1. HgCd2Te3 (P3m1), (10-12) surface plane: r²SCAN+rVV10 γ_surf 0.37 J m⁻²
2. MnFe7(AsO4)8 (Pm): r²SCAN+U (remark: the magnetic order is undecided) largest atomic magnetic moment 3.97 μ_B, μ0M 0.02 T, energetic preference for ferromagnetism over the lowest-lying alternative ordering -54 meV per magnetic atom
3. Na5YO4 (Pbca): DFT-r2SCAN magnetic moment 0.00 Bohr magnetons per atom
4. MgAl2Se2S2 (R-3m): HSE06+D3 magnetic moment 0.00 Bohr magnetons per atom
5. Zr3ZnN (Cmcm): DFT-r2SCAN surface energy γ of the lowest-energy face in its most stable termination at the nitrogen-rich limit 1.80 J m⁻², N-rich-limit work function ϕ of the energetically favoured termination of the easiest-to-form face 3.71 eV
6. hafnium mononitride (HfN) (P63/mmc): revTPSS density ρ 13.81 g/cm3, DOS at the Fermi level 0.13 per eV per atom; vs experiment: HfN (cubic, Fm-3m): density = 13.8 g/cm³ (298 K)
7. TbTa2Os2 (I4/mmm), dilute Cu impurity: DFT-r2SCAN enthalpy of solution of Cu 1.04 eV, enthalpy of solution of Cu at saturation 1.33 eV, volume change per Cu solute atom -2.4 Å³, excess of the dissolution enthalpy at saturation over its element-referenced value 0.30 eV
8. Lu2ScNiC4 (Immm), (001) surface plane: RPBE energy of oxygen adsorption with the revised Perdew–Burke–Ernzerhof (RPBE) functional -1.777 eV
9. Ra5V3O12F (P63/m): r²SCAN+rVV10 average volume per atom 18.7 Å3/atom
10. digallium pentatelluride (Ga2Te5) (I4/m): DD-RSH-CAM with spin-orbit coupling calculated E_gap 1.48 eV; vs experiment: Ga2Te5 (I4/m): smallest direct gap = 1.36 eV (film, optical absorption corrected for scattering)
11. strontium germanate (SrGeO3) (P21/c), (001) surface plane: band alignment in G0W0 (on r²SCAN's bands) (remark: about 0.4 eV more on a face of like energy) ionisation energy of the most stable surface (G₀W₀) 8.46 eV, G0W0 electron affinity of the most stable surface 2.21 eV
12. ScAl (Cmcm): DFT-r2SCAN shear modulus G 54 GPa, tensile modulus 132 GPa
13. RbErTe4 (P4/nbm): DFT-r2SCAN shear modulus G 18 GPa, tensile modulus 44 GPa
14. mercury ferrite (HgFe2O4) (Fd-3m), (210) surface plane: r²SCAN+U+rVV10 (remark: may be polar) γ_surf 1.35 J m⁻²
15. HgAl2Se2 (R-3m): G0W0@r²SCAN calculated G0W0 band gap 2.51 eV
16. Sr4Ca3Co4Ge(PO4)8 (P1): r²SCAN+U bulk modulus B0 83 GPa
17. Tl4Nb4O13 (R3m): DFT-r2SCAN density ρ 7.69 g/cm3, cohesive energy per atom 5.58 eV per atom, DOS at the Fermi level 0.035 per eV per atom
18. alpha-arsenic(III) selenide: an optimally tuned hybrid (PBE-based, with a spin-orbit correction) calculated Eg,dir − Eg,fund (OT hybrid functional) 0.25 eV
19. Nb2O2F3 (C2/c), (100) surface plane, slab: large: RPBE ΔE_OH* (RPBE) -0.75 eV, ΔE_H2O* (RPBE) -1.20 eV, OH adsorption energy minus H2O adsorption energy using the RPBE functional 0.46 eV
20. NbGaGe (Cmcm), (010) surface: DFT-r2SCAN ΔE_H* (r2SCAN) 0.07 eV, ΔE_N* (r2SCAN) 0.54 eV, E_ads(H) − E_ads(N) (r2SCAN) -0.46 eV
21. PbMg4Fe3P16O48 (P-1): r²SCAN+U density ρ 3.21 g/cm3, formation energy with respect to competing phases 23 meV/atom
22. Ca3Au4 (R-3), (14-50) surface plane: DFT-r2SCAN γ_surf 0.72 J m⁻²
23. CuMgInTe3 (I-42d), neutral Te vacancy: DFT-HSE06 total magnetic moment change ΔM upon vacancy formation 0.00 μ_B
24. SrCaZn2 (Pmc21): DFT-r2SCAN average volume per atom 28.9 Å3/atom
25. 2H delafossite AuAlO2, (20-21) surface plane: r²SCAN+U+rVV10 (remark: may be polar) γ_surf 1.48 J m⁻²
26. Hf2GeN (P63/mmc): DFT-r2SCAN magnetic moment 0.00 Bohr magnetons per atom
27. FeIr4 (I4/m), dilute Hf solute: DFT-r2SCAN enthalpy of solution of Hf -2.23 eV, enthalpy of solution of Hf at saturation 1.07 eV, volume change per Hf solute atom 7.2 Å³
28. MgNi3Rh3P4 (P-6m2), (11-22) surface plane, spin-unpolarized: DFT-PBEsol work function φ 4.49 eV
29. PbPtS (P213), (210) surface: DFT-r2SCAN γ_surf 0.62 J m⁻²
30. TiNi2Cu (Pmmn): DFT-r2SCAN (remark: 41% if the elements aren't told apart) percentage of total facet area from the dominant form in the equilibrium morphology 34 %
31. η-phase (Nb3Ni2Si), (110) surface plane: DFT-r2SCAN (remark: on the Ni side of (110), next to Nb) Ea(H2O* dissociation, r2SCAN) 0.12 eV
32. Cu3Nb2O8 (P-1): r²SCAN+U largest atomic magnetic moment 0.71 μ_B, μ0M 0.00 T, energetic preference for ferromagnetism over the lowest-lying alternative ordering -7 meV per magnetic atom; vs experiment: ordered moment = 0.69 μB (triclinic, polar helicoidal magnetic phase, powder, for Cu, 1.6 K)